Calculated properties

| formula | symmetry | case | measured | functional | remark | result |
|---|---|---|---|---|---|---|
| C8H8Br4 | P21/c | at 1.5 GPa | - | rVV10 | - | minimum optical phonon frequency ω_min at the Γ point (imaginary modes negative) 35.38 cm⁻¹ |
| In₈Rh₄Pd₂SrBa | P2/m, No. 10 | - | - | DFT-PBEsol | - | average DOS within approximately ±0.4 eV of the Fermi level 0.509 states/eV per atom; isotropic shear modulus μ (Hill approximation) 30.61 GPa; VRH Young's modulus 80.33 GPa; Voigt-Reuss-Hill Poisson ratio ν_VRH 0.312; longitudinal sound velocity v_l (polycrystalline) 3.642 km/s; transverse wave speed c_T in a polycrystalline solid 1.904 km/s |
| CdLa₂BaS₅ | I4/mcm, No. 140 | - | - | DFT-PBEsol | - | ΔH_f -1.8 eV atom⁻¹ |
| La3Mg4Lu | P4/mmm | - | - | HSEsol | - | volume per atom 29 Å³/atom |
| NiSn | C2/m | - | - | DFT (LDA) | - | average DOS within approximately ±0.2 eV of the Fermi level 0.344 states/eV per atom |
| TiMo3Ge8 | Pm | - | - | DFT (r2SCAN) | - | unit cell dimension a 6.396 Å; unit cell dimension b 3.445 Å; lattice constant c 8.682 Å; ρ_calc 7.958 g/cm3; average nearest-neighbor distance 2.599 Å; lattice angle β of the conventional cell 90.11 deg |
| SnTiCa₂PN₃ | Pm, No. 6 | - | - | PET-OMAD-S (machine-learned potential) | - | volume per atom 15 Å³/atom |
| Ni₅Co₂Mn | Cmmm, No. 65 | - | - | WC | - | average DOS within approximately ±0.2 eV of the Fermi level 1.179 states/eV per atom; degree of spin polarisation around E_F -33.86 %; largest on-site spin moment 2.745 μB |
| SrLa2S2F4 | I4/mmm | - | - | PBEsol+D3 | - | ΔH_f -3.6 eV atom⁻¹ |
| Sn₂ZnCdNa₄ | C2/m, No. 12 | - | - | DFT (LDA) | - | ΔH_f -0.1 eV atom⁻¹ |
| Pd₂Co₂Fe₃Mn | Amm2, No. 38 | pressurized to 15 GPa | - | DFT-PBEsol | doubtful | unit cell dimension a 2.521 Å; unit cell dimension b 10.04 Å; lattice constant c 7.038 Å; ρ_calc 10.31 g/cm3; average nearest-neighbor distance 2.433 Å; avg. NN distance at the Pd site (12 neighbors) 2.545 Å |
| SiSn | P3̄m1, No. 164 | uniaxially strained by +2% along [112̄0] | - | DFT (r2SCAN) | - | energy difference ΔE with respect to the unstrained lattice 3.629 meV atom⁻¹; uniaxial stress (tension positive) 2.127 GPa |
| C₅FeSe₅ | C2/c, No. 15 | -1% isotropic strain within the (100) plane | - | hybrid DFT (HSE06) | - | computed minimum vertical band gap 2.438 eV; reciprocal of the direction-averaged inverse hole effective mass 1.092 m₀ |
| WGe2 | P6222 | - | - | DFT (r2SCAN) | - | volume per atom 15 Å³/atom |
| C3H6N6O5 | P21/c | at 6 GPa | C3H6N6O5 (P21/c) at ambient pressure: volume = 9.64 Å³/atom (173 K, diffraction) | r2SCAN+D3(BJ) | - | volume per atom 8 Å³/atom |
| ZnLaCa | I4mm, No. 107 | uniaxially strained by +1.6% along [100] | - | MACE-MPA-0 (machine-learned potential) | - | energy difference ΔE with respect to the unstrained lattice 1.054 meV atom⁻¹; uniaxial stress (tension positive) 0.677 GPa |
| 4H-GaSe | - | +4.5% shear deformation between [11̄00] and [112̄0] | GaSe (P63mc): band gap = 3.5 eV (film, 1 layer, 77 K, scanning tunnelling spectroscopy) | HSE06+D3(BJ) | - | computed minimum vertical band gap 1.828 eV |
| C₁₀H₁₀I₄N₂Pt | C2/m, No. 12 | - | - | evGW0@r2SCAN | - | computed minimum vertical band gap 2.396 eV |
| Zr₃MgC | Pm3̄m, No. 221 | - | - | DFT-PBEsol | - | Voigt-Reuss-Hill Poisson ratio ν_VRH 0.222; longitudinal sound velocity v_l (polycrystalline) 6.675 km/s; transverse wave speed c_T in a polycrystalline solid 3.992 km/s; elastic Debye temperature θ_D 493.5 K |
| ZnMgAg₂Pd₄ | P4/mmm, No. 123 | - | - | DFT-PBEsol | - | average DOS within approximately ±0.2 eV of the Fermi level 0.274 states/eV per atom |
| CrTe2 | C2/m | on the lattice of VTe2 | - | rev-vdW-DF2 | - | average DOS within approximately ±0.4 eV of the Fermi level 0.595 states/eV per atom; degree of spin polarisation around E_F 53.96 %; largest on-site spin moment 2.573 μB |
| CuPN2 | I-42d | - | - | GLLB-SC | - | conduction-band effective mass 0.43 m₀ |
| Bi₄Cd₅Sr | P3̄m1, No. 164 | - | - | SevenNet-l3i5 (machine-learned potential) | - | volume per atom 32 Å³/atom |
| Pd2Si | P-62m | - | formation enthalpy = -240 kJ/mol (298 K) | DFT (r2SCAN) | - | ΔH_f -0.7 eV atom⁻¹ |
| CsRb₄H₅ | R3̄m, No. 166 | - | - | DFT-PBEsol | - | volume per atom 27 Å³/atom |
| C₂H₆N₄Se₂ | P2₁/c, No. 14 | pressurized to 4.5 GPa | - | BEEF-vdW | - | volume per atom 10 Å³/atom |
| Nb3WTi2C6 | P-3m1 | - | - | DFT (r2SCAN) | - | ρ_calc 8.125 g/cm3; average nearest-neighbor distance 2.193 Å; unit cell dimension a 3.122 Å; lattice constant c 15.27 Å; avg. NN distance at the Nb site (6 neighbors) 2.226 Å |
| GaIn₃P₄ | Amm2, No. 38 | - | In0.75Ga0.25P (P63mc): band gap = 1.6 eV (nanostructure, 10 K, photoluminescence assigned to band-to-band emission) | GW (G0W0@PBE) | - | computed VBM–CBM gap 1.2 eV |
| Ti₄Si₃Ge | P2/m, No. 10 | - | - | r2SCAN+rVV10 | doubtful: it includes the strain energy of another functional's geometry | ΔH_f -0.5 eV atom⁻¹ |
| Hf₄O₄TeS₃ | I4mm, No. 107 | - | - | LMBJ | doubtful | conduction-band effective mass 0.44 m₀ |
| Ga₃AuZr₂ | R3̄m, No. 166 | -1.2% isotropic strain within the (112̄0) plane | - | DFT (r2SCAN) | - | volume per atom 17 Å³/atom |
| SnCo₄Nb₈Sb₃ | Cm, No. 8 | - | - | DFT-PBEsol | - | volume per atom 17 Å³/atom |